Calculated properties

* tetragonal ZrGeSb (space group No. 129): r2SCAN meta-GGA shear modulus of elasticity 79 GPa, tensile modulus 190 GPa
* zinc-blende cadmium(II) selenide: r2SCAN+rVV10 calculated density 5.60 g/cc, cohesion energy 2.74 eV atom⁻¹; vs measured: density = 5.66 g/cm³ (zinc blende); CdSe (P63mc): cohesive energy = 2.46 eV per atom (Born-Haber cycle)
* tetradymite-type Bi2TeSe2: HSE06 hybrid DFT calculated VBM–CBM gap 1.19 eV; vs measured: Bi2TeSe2 (alloy, R-3m): band gap = 0.25 eV (ARPES at 10-80 K)
* Cd3TeSe2 (space group P3m1), start: r²SCAN, carriers: electrons: G0W0 from r2SCAN minimum eigenvalue of the G0W0 electron effective mass tensor 0.10 mₑ, largest principal electron effective mass (G₀W₀) 0.12 mₑ, assured m*_DOS,e (G₀W₀) 0.11 mₑ, electron Fermi-surface complexity factor from one-shot GW 0.9, assured Fermi surface complexity factor for electrons from G0W0 0.9
* Ho4HfIr5 (space group P4/mmm): r2SCAN meta-GGA lowest principal value of ρ_e-ph at 300 K from the r2SCAN functional 6.63 μΩ·cm
* orthorhombic CuZr2Si4(150) surface (space group No. 63): r2SCAN+rVV10 electron work function 4.60 eV
* NdThSb2 (space group I41/amd): r2SCAN+rVV10 formation energy -1.29 eV atom⁻¹
* Th3Ge2 (space group P4/mbm): r2SCAN+rVV10 formation energy -0.76 eV atom⁻¹
* K2S3 (space group Cmc21): r2SCAN meta-GGA calculated density 2.12 g/cc, formation energy with respect to competing phases -24 meV/atom, cohesion energy 3.07 eV atom⁻¹; vs measured: density = 2.102 g/cm³
* Ba2ZnO3 (space group C2/c): Boltzmann equation in the hybrid HSE06 κ_C/(κ_P + κ_C) at 300 K (phonon BTE, HSE06) 25.30 %, κ_L,max/κ_L,min (HSE06, 300 K) 1.15, smallest principal value of the lattice thermal conductivity tensor at 300 K (HSE06) 1.56 W/m-K, mean phonon Γ/ω (HSE06, 300 K) 4.8 %, average κ_L at 300 K (HSE06, BTE) 1.65 W/m-K
* Na2BeSnS4 (space group I-4): HSE06 hybrid DFT average volume per atom 22.6 Å³/atom
* monoclinic ordered ZnSiSb0.5P1.5 (space group No. 5): phonons at Γ and the response to a field (r2SCAN) low-frequency dielectric constant used as input to AMSET 12.5, effective polar optical phonon energy 43 meV
* tetragonal SnAlAgS4 (space group No. 82): r2SCAN+rVV10 formation energy -0.70 eV atom⁻¹
* chalcopyrite lithium indium ditelluride, temperature: 300, mass of: In, mass: 27.0: Boltzmann equation in r2SCAN, with In's mass set to 27 orientation-averaged phonon thermal conductivity at 300 K from the Boltzmann transport equation using r²SCAN and a modified mass for one element 4.99 W/m-K, largest eigenvalue of κ_lat (r2SCAN, phonon BTE, T = 300 K, one element's mass altered) 6.08 W/m-K, lowest directional κ_L at 300 K (r2SCAN, phonon BTE, mass of one element altered) 4.44 W/m-K, κ_lat anisotropy ratio (max/min) at 300 K from the r2SCAN phonon BTE with mass substitution on a single element 1.37, r2SCAN BTE isotope-pure κ_ph at T = 300 K, averaged over directions, with one element assigned a different mass 5.13 W/m-K, r²SCAN BTE mode-averaged phonon linewidth normalized by frequency at 300 K with mass substitution on one element 1.25 %
* scheelite-type yttrium orthoarsenate, temperature: 300, grain: 20, mass of: As, mass: 50.9: Boltzmann equation in r2SCAN, with As's mass set to 50.9 wave-like tunneling fraction of the lattice thermal conductivity at 300 K from the Boltzmann transport equation in r2SCAN with the mass of one element altered 2.73 %, Γ_4ph/Γ_total of heat-carrying phonons at 300 K (r2SCAN, BTE, mass of one element changed) 2.7 %, phonon MFP at 50% κ_L accumulation at 300 K from the r2SCAN BTE with the atomic mass of one element modified 33.7 nm, lattice thermal conductivity along the a axis at 300 K from the Boltzmann transport equation in r2SCAN with the atomic mass of one element changed 11.99 W/m-K, r2SCAN lattice thermal conductivity κ_lat in the b direction at 300 K from the Boltzmann transport equation with one element's mass altered 11.99 W/m-K, lattice thermal conductivity along the c axis at 300 K (BTE, r2SCAN, one element's mass modified) 8.63 W/m-K
* rhombohedral InGeTe3 (space group No. 148): r2SCAN+rVV10 total magnetic moment per atom 0.00 μ_B/atom
* tetragonal CuZr4Ge (space group No. 97): r2SCAN meta-GGA average volume per atom 19.6 Å³/atom
* Hf2ZrSi2 (space group P4/mbm): r2SCAN meta-GGA bulk modulus K 144 GPa
* HfTa3Si2 (space group Fmm2): linear response in r2SCAN electron-phonon coupling constant λ 0.44
* Ruddlesden–Popper TiLaNaO4: r2SCAN meta-GGA formation energy -3.24 eV atom⁻¹
* monoclinic Al2GaNa4Si3O12Cl (space group No. 9): r2SCAN meta-GGA formation energy -2.78 eV atom⁻¹
* rhombohedral ordered Cd0.8Zn0.2Te (space group No. 160): r2SCAN meta-GGA BTE-calculated LTC along the a axis at 300 K using r2SCAN 4.01 W/m-K, κ_L along b at 300 K (r2SCAN, phonon BTE) 4.01 W/m-K, lattice thermal conductivity along the c axis at 300 K (BTE, r2SCAN) 3.85 W/m-K, mean free path above which phonons carry half of the heat at 300 K (Boltzmann transport, r²SCAN) 107.2 nm, isotopically pure average lattice thermal conductivity at 300 K (r2SCAN, BTE) 4.01 W/m-K, proportion of heat-carrying phonon scattering due to four-phonon interactions in an r2SCAN BTE calculation at 300 K 23.1 %
* MnNi2 (space group Immm): r2SCAN meta-GGA (remark: the magnetic order is undecided) total magnetic moment per atom 0.00 μ_B/atom
* Co2FeAl (space group Fm-3m): r2SCAN meta-GGA bulk modulus K 204 GPa